First-principles data

Calculations on Sc3Al2InN6 [C2/m, no. 12] with MACE-MPA-0 (machine-learned potential) yield a lowest ω_opt(Γ) (< 0 if imaginary) of -219.1 cm-1.

Calculations on AgCu2Al [R3m, no. 160] with MACE-MPA-0 (machine-learned potential) yield a lowest ω_opt(Γ) (< 0 if imaginary) of 62.95 cm-1.

With SevenNet-0 (machine-learned potential), we obtain for Cd2AsI [P3m1] a lowest ω_opt(Γ) (< 0 if imaginary) of 28.91 cm-1.

With LDA, we obtain for MoWO6 [P4/mmm, no. 123] (+1.5% equibiaxial strain in (001), other strain components zero) a lowest ω_opt(Γ) (< 0 if imaginary) of -687.9 cm-1.

Calculations on Ga3AlN4 [P-43m, no. 215] (under uniaxial strain of +1% in the [111] direction, other dimensions fixed) with PBE yield a lowest ω_opt(Γ) (< 0 if imaginary) of 185.3 cm-1, an average electronic part of the relative permittivity of 5.659, a n_avg (long-wavelength limit, mean over directions) of 2.379 and an extraordinary minus ordinary refractive index of 0.015.

With MACE-MPA-0 (machine-learned potential), we obtain for MgAl2 [Fd-3m, no. 227] (biaxially strained by +1.5% in the (001) plane) a lowest ω_opt(Γ) (< 0 if imaginary) of 104.1 cm-1.

With r²SCAN, we obtain for PtPb [P63/mmc] a lowest ω_opt(Γ) (< 0 if imaginary) of 70.23 cm-1.

With SevenNet-l3i5 (machine-learned potential), we obtain for Ba2SrTi3O9 [Cm, no. 8] a lowest ω_opt(Γ) (< 0 if imaginary) of 81.37 cm-1.

With LDA, we obtain for Ga3Al3As5Sb [P3m1, no. 156] a lowest ω_opt(Γ) (< 0 if imaginary) of 36.37 cm-1.

With PET-OMat-S (machine-learned potential), we obtain for HfSiGe2 [Pm, no. 6] (remark: doubtful) a lowest ω_opt(Γ) (< 0 if imaginary) of 42.54 cm-1.

Calculations on CsKSnF6 [P3m1] with PBEsol yield a lowest ω_opt(Γ) (< 0 if imaginary) of 23.83 cm-1.

With PET-OMat-S+D3(BJ) (machine-learned potential), we obtain for WMo3S8 [Imm2, no. 44] a lowest ω_opt(Γ) (< 0 if imaginary) of 26.18 cm-1.

Calculations on B2Se3 [R-3c, no. 167] with rev-vdW-DF2 yield a lowest ω_opt(Γ) (< 0 if imaginary) of 31.65 cm-1.

With PBEsol, we obtain for cinnabar HgTe (+2% equibiaxial strain in (0001), other strain components zero) a lowest ω_opt(Γ) (< 0 if imaginary) of 27.81 cm-1.

Calculations on LaGd3O6 [Pm] with MACE-MPA-0 (machine-learned potential) yield a lowest ω_opt(Γ) (< 0 if imaginary) of 73.10 cm-1.

Calculations on Hg2TeS [P-4m2, no. 115] with PET-OMat-S (machine-learned potential) yield a lowest ω_opt(Γ) (< 0 if imaginary) of 18.66 cm-1.

With AM05, we obtain for Ga2CS [R3m] a lowest ω_opt(Γ) (< 0 if imaginary) of 98.37 cm-1.

With PBE+D3(BJ), we obtain for rhombohedral WS2 (at 4.5 GPa) a lowest ω_opt(Γ) (< 0 if imaginary) of 305.8 cm-1 and an average electronic part of the relative permittivity of 12.94. Experiment gives WS2 (3R, R3m) at ambient pressure an electronic permittivity of 19 (in the basal plane, 298 K, derived from reflectance at 0.83 um).

With PBE, we obtain for sulvanite-type Cu3TaS4 [P-43m, no. 215] a lowest ω_opt(Γ) (< 0 if imaginary) of 89.42 cm-1, an average electronic part of the relative permittivity of 5.962, a n_avg (long-wavelength limit, mean over directions) of 2.442 and an extraordinary minus ordinary refractive index of 0.000. In experiments on Cu3TaS4 (P-43m), the refractive index is 2.19 (film, at 852 nm, optical interference fringes).

Calculations on SiGe [I-4m2] (+1% uniaxial strain along [110]) with PBEsol yield a lowest ω_opt(Γ) (< 0 if imaginary) of 78.28 cm-1.

Calculations on W2AlN [P63/mmc] with PBEsol yield a lowest ω_opt(Γ) (< 0 if imaginary) of 15.36 cm-1.

Calculations on Ge3Si [P-6m2, no. 187] with Tersoff (force field) yield a lowest ω_opt(Γ) (< 0 if imaginary) of 76.30 cm-1.

With GFN1-xTB (tight binding), we obtain for SbGa4As5 [I-4] a lowest ω_opt(Γ) (< 0 if imaginary) of 39.26 cm-1.

With PBE, we obtain for CdZnTe2 [P-4m2, no. 115] a lowest ω_opt(Γ) (< 0 if imaginary) of 46.13 cm-1.

With PBE, we obtain for Sc2LuAlO6 [R3] a lowest ω_opt(Γ) (< 0 if imaginary) of 151.2 cm-1.

Calculations on Cd2Hg2S3Se [P3m1] (-1% biaxial strain in the (10-10) plane) with Stillinger-Weber (force field) yield a lowest ω_opt(Γ) (< 0 if imaginary) of 43.44 cm-1.

With GFN1-xTB (tight binding), we obtain for SnSi7 [P-43m, no. 215] (biaxially strained by +1% in the (001) plane) a lowest ω_opt(Γ) (< 0 if imaginary) of 75.23 cm-1.

With r²SCAN, we obtain for rutile-type IrO2 (uniaxially strained by -3% along [110]) a lowest ω_opt(Γ) (< 0 if imaginary) of 167.0 cm-1.

With PET-MAD-S 1.6+D3(BJ) (machine-learned potential), we obtain for Ba2YNbO6 [Fm-3m, no. 225] a lowest ω_opt(Γ) (< 0 if imaginary) of -88.65 cm-1.

Calculations on a 2D sheet of MoS2 (uniaxial ΔL/L0 = +0.8% along the in-plane direction orthogonal to a shortest lattice vector) with PBEsol yield a lowest ω_opt(Γ) (< 0 if imaginary) of 284.7 cm-1.

With PET-MAD-S 1.6+D3(BJ) (machine-learned potential), we obtain for BiTeBr [P63mc, no. 186] a lowest ω_opt(Γ) (< 0 if imaginary) of 19.69 cm-1.

With PET-OMat-S (machine-learned potential), we obtain for YReSi [P4/nmm, no. 129] a lowest ω_opt(Γ) (< 0 if imaginary) of -112.6 cm-1.